Calculated properties

- MnNiV2O7 (C2), uniaxially strained by -1.5% along [001]: r2SCAN (remark: not the ground state) atomic volume 12.0 A^3/atom
- Mg3ZnSeS2Te (Fmm2): r2SCAN atomic volume 25.0 A^3/atom
- Zr3In2Ga (P4/mmm), uniaxially strained by -1.5% along [100]: GAM atomic volume 21.1 A^3/atom
- Ga8Si3GeO4 (C2), under biaxial strain of +3% in the (100) plane: r2SCAN atomic volume 17.4 A^3/atom
- CdGa4As4Se (R3m): CHGNet 0.3.0+D3(BJ) (machine-learned potential) atomic volume 23.5 A^3/atom
- Pb3HgTe4 (R-3m): PET-MAD-S 1.6 (machine-learned potential) atomic volume 33.5 A^3/atom
- γ-GaSe (R3m), +1% uniaxial strain along [11-20]: SevenNet-l3i5+D3(BJ) (machine-learned potential) atomic volume 24.7 A^3/atom [experimental value: unstrained GaSe (P63/mmc): volume 24.24 Å³/atom (diffraction)]
- tricalcium tungstate (P21/c): r2SCAN atomic volume 13.0 A^3/atom [experimental value: volume 12.91 Å³/atom (diffraction)]
- C3Se8 (P-1), at 1.5 GPa: rev-vdW-DF2 atomic volume 21.4 A^3/atom
- Rb3NaAu2Bi2 (Pm): PBEsol atomic volume 35.2 A^3/atom
- CdI2-type magnesium iodide: LDA atomic volume 32.1 A^3/atom [experimental value: volume 34.18 Å³/atom (150 K, diffraction)]
- Ge4SnSTe2Se2 (C2/m): SevenNet-0 (machine-learned potential) atomic volume 25.7 A^3/atom
- CV2 (Pbcn): GFN1-xTB (tight binding) atomic volume 11.1 A^3/atom [experimental value: volume 10.99 Å³/atom (diffraction)]
- CoNi5 (P4/mmm), under biaxial strain of +1.5% in the (001) plane: MEAM (force field) atomic volume 11.1 A^3/atom
- RuCo (Pmma): BEEF-vdW (remark: doubtful) atomic volume 12.3 A^3/atom
- Ba2Ga3Al4Ge (P-4m2), under biaxial strain of +3% in the (001) plane: HSE03 atomic volume 23.8 A^3/atom